DFT-r2SCAN run on Ga2AsN (P-4m2) finished: theoretical density = 5.767 g/cm³, average nearest-neighbor distance = 2.137 angstrom, mean N–neighbor distance (4 nearest neighbors) = 2.062 angstrom, mean As–neighbor distance (4 nearest neighbors) = 2.363 angstrom
DFT-PBEsol run on SiGeC2 (P31m) finished: theoretical density = 4.497 g/cm³, average nearest-neighbor distance = 1.770 angstrom, cell parameter a = 5.420 angstrom, c-axis length = 5.431 angstrom, mean Ge–neighbor distance (3 nearest neighbors) = 1.998 angstrom, mean Si–neighbor distance (3 nearest neighbors) = 1.890 angstrom
DFT-PBEsol run on RuRh (P4/mmm) finished: theoretical density = 12.64 g/cm³, average nearest-neighbor distance = 2.655 angstrom, mean Ru–neighbor distance (12 nearest neighbors) = 2.666 angstrom, mean Rh–neighbor distance (12 nearest neighbors) = 2.666 angstrom
DFT-r2SCAN run on Ti3GaBe2 (P-3m1) finished: theoretical density = 4.681 g/cm³, average nearest-neighbor distance = 2.569 angstrom, cell parameter a = 4.257 angstrom, c-axis length = 5.230 angstrom, mean Be–neighbor distance (8 nearest neighbors) = 2.599 angstrom, mean Ga–neighbor distance (8 nearest neighbors) = 2.634 angstrom
DFT-PBEsol run on In2Al2P2AsSb (Pmm2) finished: theoretical density = 4.431 g/cm³, average nearest-neighbor distance = 2.486 angstrom, cell parameter a = 4.181 angstrom, length of lattice vector b = 8.277 angstrom, c-axis length = 5.872 angstrom, mean In–neighbor distance (4 nearest neighbors) = 2.619 angstrom
DFT-PBEsol run on AlGa3As2PSb (Pm) finished: theoretical density = 4.781 g/cm³, average nearest-neighbor distance = 2.435 angstrom, cell parameter a = 5.706 angstrom, length of lattice vector b = 4.048 angstrom, c-axis length = 8.102 angstrom, conventional unit cell angle β = 90.07 deg
DFT-PBE run on SiGe5N8 (Pm) finished: theoretical density = 4.831 g/cm³, average nearest-neighbor distance = 1.821 angstrom, cell parameter a = 8.040 angstrom, length of lattice vector b = 3.081 angstrom, c-axis length = 8.055 angstrom, conventional unit cell angle β = 119.9 deg
DFT-r2SCAN run on Ga4Rb3CsS8 (C2) finished: theoretical density = 3.246 g/cm³, average nearest-neighbor distance = 2.601 angstrom, cell parameter a = 11.07 angstrom, length of lattice vector b = 11.77 angstrom, c-axis length = 7.480 angstrom, conventional unit cell angle β = 103.9 deg
DFT-PBE run on Sn3K4Si9P12 (Pm) finished: theoretical density = 2.688 g/cm³, average nearest-neighbor distance = 2.461 angstrom, cell parameter a = 9.844 angstrom, length of lattice vector b = 3.666 angstrom, c-axis length = 19.46 angstrom, conventional unit cell angle β = 90.72 deg
DFT-r2SCAN run on In2ScGaAl4O12 (P1) finished: theoretical density = 4.861 g/cm³, average nearest-neighbor distance = 1.864 angstrom, cell parameter a = 6.168 angstrom, length of lattice vector b = 6.362 angstrom, c-axis length = 6.648 angstrom, mean Ga–neighbor distance (6 nearest neighbors) = 2.010 angstrom
DFT-PBE run on InSc3Al2N6 (Cm) finished: theoretical density = 4.041 g/cm³, average nearest-neighbor distance = 1.990 angstrom, cell parameter a = 12.05 angstrom, length of lattice vector b = 3.408 angstrom, c-axis length = 7.910 angstrom, conventional unit cell angle β = 101.3 deg
PBE+D3(BJ) run on selenium disulphide (C2) finished: theoretical density = 3.406 g/cm³, average nearest-neighbor distance = 2.145 angstrom, c-axis length = 4.676 angstrom, conventional unit cell angle β = 90.66 deg, mean Se–neighbor distance (2 nearest neighbors) = 2.273 angstrom, mean S–neighbor distance (2 nearest neighbors) = 2.177 angstrom
DFT-PBE run on Ni2CuCo3Rh2 (Fmm2) finished: theoretical density = 9.703 g/cm³, average nearest-neighbor distance = 2.539 angstrom, cell parameter a = 5.222 angstrom, length of lattice vector b = 8.329 angstrom, c-axis length = 8.870 angstrom, mean Co–neighbor distance (12 nearest neighbors) = 2.572 angstrom
DFT-PBEsol run on Al2Ga4SbPAs4 (C2) finished: theoretical density = 4.681 g/cm³, average nearest-neighbor distance = 2.444 angstrom, cell parameter a = 5.711 angstrom, length of lattice vector b = 17.07 angstrom, c-axis length = 5.713 angstrom, conventional unit cell angle β = 90.01 deg
DFT-PBE run on Al3Ga2InSb6 (C2) finished: theoretical density = 4.744 g/cm³, average nearest-neighbor distance = 2.705 angstrom, cell parameter a = 14.05 angstrom, length of lattice vector b = 6.286 angstrom, c-axis length = 8.902 angstrom, conventional unit cell angle β = 108.4 deg
DFT-PBEsol run on AlGaAsN (Cm) finished: theoretical density = 4.908 g/cm³, average nearest-neighbor distance = 2.066 angstrom, cell parameter a = 6.183 angstrom, length of lattice vector b = 10.58 angstrom, c-axis length = 5.763 angstrom, conventional unit cell angle β = 90.47 deg
DFT-PBEsol run on rubidium tetrafluoroaluminate (P4/mbm) finished: theoretical density = 3.762 g/cm³, average nearest-neighbor distance = 1.992 angstrom, cell parameter a = 5.140 angstrom, c-axis length = 6.298 angstrom, mean Rb–neighbor distance (8 nearest neighbors) = 2.911 angstrom; vs experiment: a = 5.138, c = 6.291 Å (diffraction)
DFT-PBEsol run on germanium oxide (P6_3/mmc) finished: theoretical density = 2.699 g/cm³, average nearest-neighbor distance = 1.735 angstrom, cell parameter a = 5.668 angstrom, c-axis length = 9.255 angstrom, mean Ge–neighbor distance (4 nearest neighbors) = 1.735 angstrom; vs experiment: GeO2 (phase not stated): density = 4.25 g/cm³
PBE+D3(BJ) run on Sb4SeS5 (Cm) finished: theoretical density = 5.012 g/cm³, average nearest-neighbor distance = 2.706 angstrom, cell parameter a = 18.38 angstrom, length of lattice vector b = 3.903 angstrom, c-axis length = 6.759 angstrom, conventional unit cell angle β = 97.12 deg
DFT-PBEsol run on NbTaLi16P8O (R3) finished: theoretical density = 2.543 g/cm³, average nearest-neighbor distance = 2.335 angstrom, cell parameter a = 7.012 angstrom, c-axis length = 29.85 angstrom, mean Ta–neighbor distance (4 nearest neighbors) = 2.362 angstrom, mean Nb–neighbor distance (4 nearest neighbors) = 2.362 angstrom
DFT (LDA) run on WHfCN (P31m) finished: theoretical density = 14.94 g/cm³, average nearest-neighbor distance = 2.190 angstrom, cell parameter a = 5.110 angstrom, c-axis length = 5.725 angstrom, mean N–neighbor distance (6 nearest neighbors) = 2.227 angstrom, mean C–neighbor distance (6 nearest neighbors) = 2.226 angstrom
DFT-PBEsol run on Cd2ZnS3 (C2) finished: theoretical density = 4.712 g/cm³, average nearest-neighbor distance = 2.404 angstrom, cell parameter a = 12.59 angstrom, length of lattice vector b = 5.669 angstrom, c-axis length = 8.020 angstrom, conventional unit cell angle β = 107.9 deg
DFT-PBEsol run on Co3NiPd4 (R-3m) finished: theoretical density = 10.78 g/cm³, average nearest-neighbor distance = 2.598 angstrom, cell parameter a = 5.290 angstrom, c-axis length = 12.61 angstrom, mean Co–neighbor distance (12 nearest neighbors) = 2.622 angstrom, mean Ni–neighbor distance (12 nearest neighbors) = 2.622 angstrom
DFT-PBEsol run on In2Al2Se3S3 (C2) finished: theoretical density = 4.850 g/cm³, average nearest-neighbor distance = 2.470 angstrom, cell parameter a = 11.18 angstrom, length of lattice vector b = 6.527 angstrom, c-axis length = 6.838 angstrom, conventional unit cell angle β = 122.2 deg
DFT-PBEsol run on ScBr2Cl (Pm) finished: theoretical density = 3.204 g/cm³, average nearest-neighbor distance = 2.595 angstrom, cell parameter a = 9.049 angstrom, length of lattice vector b = 3.432 angstrom, c-axis length = 9.089 angstrom, conventional unit cell angle β = 118.1 deg
DFT-PBE run on Sc2YInAl2N6 (P1) finished: theoretical density = 4.352 g/cm³, average nearest-neighbor distance = 1.993 angstrom, cell parameter a = 5.203 angstrom, length of lattice vector b = 6.028 angstrom, c-axis length = 6.053 angstrom, mean In–neighbor distance (4 nearest neighbors) = 2.213 angstrom
DFT-PBEsol run on In3AlN4 (P6_3mc) finished: theoretical density = 6.309 g/cm³, average nearest-neighbor distance = 1.988 angstrom, cell parameter a = 6.841 angstrom, c-axis length = 5.552 angstrom, mean Al–neighbor distance (4 nearest neighbors) = 1.909 angstrom, mean In–neighbor distance (4 nearest neighbors) = 2.157 angstrom
DFT-PBEsol run on YTaO4 (P21) finished: theoretical density = 7.889 g/cm³, average nearest-neighbor distance = 2.032 angstrom, cell parameter a = 5.134 angstrom, length of lattice vector b = 5.176 angstrom, c-axis length = 5.337 angstrom, conventional unit cell angle β = 97.64 deg; vs experiment: YTaO4 (phase not stated): density = 7.5 g/cm³ (Nb-activated phosphor)
DFT-PBEsol run on PtIr3Ge2Si2 (Pm) finished: theoretical density = 13.51 g/cm³, average nearest-neighbor distance = 2.429 angstrom, cell parameter a = 5.517 angstrom, length of lattice vector b = 3.498 angstrom, c-axis length = 6.198 angstrom, conventional unit cell angle β = 90.38 deg
DFT-PBEsol run on Mg6TeSe5 (P31m) finished: theoretical density = 3.397 g/cm³, average nearest-neighbor distance = 2.585 angstrom, cell parameter a = 7.405 angstrom, c-axis length = 6.879 angstrom, mean Te–neighbor distance (4 nearest neighbors) = 2.770 angstrom, mean Se–neighbor distance (4 nearest neighbors) = 2.576 angstrom
DFT-PBEsol run on ZnMgGe2O6 (C2/c) finished: theoretical density = 4.961 g/cm³, average nearest-neighbor distance = 1.806 angstrom, cell parameter a = 9.699 angstrom, length of lattice vector b = 9.027 angstrom, c-axis length = 5.180 angstrom, conventional unit cell angle β = 102.3 deg
DFT-PBEsol run on Al2ScN3 (Cmc2_1) finished: theoretical density = 3.395 g/cm³, average nearest-neighbor distance = 1.923 angstrom, cell parameter a = 9.839 angstrom, length of lattice vector b = 5.660 angstrom, c-axis length = 4.952 angstrom, mean Al–neighbor distance (4 nearest neighbors) = 1.895 angstrom